Computed values

## Ta2CrCo3 in R-3m
GGA-PBEsol results
density: 13.09 g/cm³
mean distance to the nearest neighbour: 2.473 Å
lattice constant a: 4.777 Å
lattice constant c: 11.37 Å
mean distance from Co to its 6 nearest neighbours: 2.374 Å

## CaMnCr4Se8 in F-43m, under uniaxial strain of +1% in the [111] direction
HSE06 hybrid DFT results
calculated band gap: 1.31 eV

## LT-TiPtGe, ε = +1.5% along [110], all other strain components zero
evGW@r2SCAN results
calculated smallest direct gap: 2.312 eV

## barium zirconium sulfide in R-3c
MACE-MPA-0 (machine-learned potential) results
volume: 25.5 Å³/atom

## Lu2Si2S7 in C2/m
r2SCAN meta-GGA results
lowest optical phonon at the zone centre (negative if imaginary): -155.2 cm⁻¹
mean electronic relative permittivity: 5.529
long-wavelength refractive index (mean over directions): 2.351

## Ti2VMo2 in R-3m
optB88-vdW results
density of states within about 0.2 eV of the Fermi level: 1.323 states/eV per atom

## RbNaMgO2 in C2/c
AM05 results
hole mass (harmonic mean over directions): 5.865 m_e

## CdPb3S3Se in Pmmm
evGW0@r2SCAN results
calculated band gap: 0.68 eV

## Sc3Rh3Ge2Si in P-62m
MACE-MPA-0 (machine-learned potential) results
lowest optical phonon at the zone centre (negative if imaginary): 91.95 cm⁻¹

## In2Te in Cmcm, +2% isotropic strain within the (100) plane
r2SCAN meta-GGA results
volume: 31.6 Å³/atom

## NbWCN in I4_1md
GGA-PBEsol results
density of states within about 0.2 eV of the Fermi level: 0.495 states/eV per atom

## MgRh2In in P4/mmm
r2SCAN meta-GGA results
formation energy: -0.59 eV/atom

## Li2PbGeSe2S2 in Fmm2
WC results
formation energy: -0.82 eV/atom

## Mg5CdO6 in Amm2, at the lattice parameters of Mg5ZnO6
HSE06 hybrid DFT results
calculated band gap: 3.10 eV

## TiCoSi in P4/nmm, at 10 GPa
PBEsol+DMFT results
largest lasting moment of a d shell in the paramagnet: 0.155 μB
largest instantaneous moment of a d shell: 1.625 μB
mass enhancement of the quasiparticles: 1.237

## Cs2H2FI3 in Fmm2
HSE06 hybrid DFT results
remark: without LO-TO splitting
highest zone-center phonon frequency: 3413 cm-1

## P4Te3 in R-3m, at 1.5 GPa
r2SCAN+D3(BJ) results
calculated band gap: 0.00 eV

## Ga2AlPSb2 in I-4m2
GGA-PBEsol results
density of states within about 0.2 eV of the Fermi level: 0.373 states/eV per atom

## SrNbIr2Al in I-4m2
PBEsol+SOC results
volume: 19.7 Å³/atom

## V5Sn in Cmmm
PET-MAD-S 1.6 (machine-learned potential) results
bulk modulus: 172 GPa

## distrontium cuprate in Immm, under uniaxial strain of -2% in the [001] direction
GGA-PBEsol results
volume: 14.1 Å³/atom
observed: unstrained Sr2CuO3 (Immm): volume = 14.54 Å³/atom (diffraction)

## IrRh2Te3S6 in C2/m
DFT-LDA results
density of states within about 0.4 eV of the Fermi level: 0.322 states/eV per atom

## SrLaPd6Au4 in Immm
AM05 results
volume: 19.0 Å³/atom

## Pd6AgAu3Sn2 in Cm
PET-MAD-S 1.6 (machine-learned potential) results
volume: 16.7 Å³/atom

## Ti4WCu3 in P4/mmm
PBEsol+SOC results
density of states within about 0.2 eV of the Fermi level: 1.004 states/eV per atom
largest spin moment on one atom: 0.598 μB
largest orbital moment on one atom, in size: 0.006 μB

## ordered K2NaAs0.5Sb0.5 in P-6m2
WC results
volume: 34.4 Å³/atom

## ordered Si0.5Ge0.5 in P-4m2
HSE12s results
calculated smallest direct gap: 1.063 eV

## Zr6In2N in Fm-3m
r2SCAN meta-GGA results
density of states within about 0.2 eV of the Fermi level: 1.122 states/eV per atom

## ordered Mg0.75Zn0.25S0.25Te0.75 in Pmm2
GGA-PBEsol results
volume: 29.0 Å³/atom

## hcp argon, at 2 GPa
evGW0@r2SCAN results
calculated band gap: 13.87 eV
observed: Ar (solid, Fm-3m) at ambient pressure: band gap = 14.16 eV

## orthorhombic barium disilicide, under uniaxial strain of -1% in the [010] direction
r2SCAN meta-GGA results
remark: doubtful
mean electronic relative permittivity: 10.32
long-wavelength refractive index (mean over directions): 3.213

## ordered Rb0.5K0.5Br in Fm-3m
HSE06 hybrid DFT results
calculated smallest direct gap: 5.286 eV